First-principles data

At the hybrid DFT (HSE06) level, tetragonal PbSn11N16 (P-4m2) shows a crystallographic density Dx of 7.83 g/cm^3 and an energy above the convex hull of competing phases of 300 meV per atom. At the r²SCAN+rVV10 level, BiNbO2Cl4 (Pm) shows a mean atomic volume of 23 Å^3/atom. According to hybrid DFT (HSE06), TlBH4 (F-43m) has a calculated VBM–CBM gap of 4.8 eV. At the PBEsol, Reuss's bound at 300 K level, hexagonal GdCo3B2 (P6/mmm) shows a PBEsol Reuss bulk modulus KR at 300 K of 213.9 GPa. According to rev-vdW-DF2, tetragonal BaI2F (P4/nmm) has a formation energy from the elements of -2.2 eV/atom. At the r²SCAN+rVV10 level, monoclinic Li2Mg4Hf9N14 (C2/m) shows a solar absorptance αs (flat surface) of 70 %, a plasmonic quality factor −ε1/ε2 at 633 nm of 0.00, a reflectance at 633 nm of 18 %, a visible light transmittance of a film 10 nm thick of 68 %, a difference in reflectivity between polarization directions at a wavelength of 633 nm of 6 points and an Ep,mid/Ep,max of the three principal plasma energies of 0.84. Measurements on PtTe (R-3m) find a volume of 22.65 Å³/atom (diffraction). According to r²SCAN+rVV10, rhombohedral PtTe (R-3m) has a mean atomic volume of 24 Å^3/atom. At the Boltzmann equation in r²SCAN level, cubic Cu4TiSe4 (P-43m) (temperature: 300) shows a directionally averaged lattice contribution to the thermal conductivity at 300 K (DFT, r2SCAN) of 3.4 W/m·K, a lowest directional κL at 300 K (r2SCAN, phonon BTE) of 3.36 W/m·K, a ratio of maximum to minimum directional lattice thermal conductivity at 300 K from the Boltzmann transport equation with the r2SCAN functional of 1.00, a mean phonon Γ/ω at 300 K (r2SCAN BTE) of 3.2 % and an off-diagonal share of the lattice thermal conductivity at 300 K from r2SCAN Boltzmann transport of 3 %.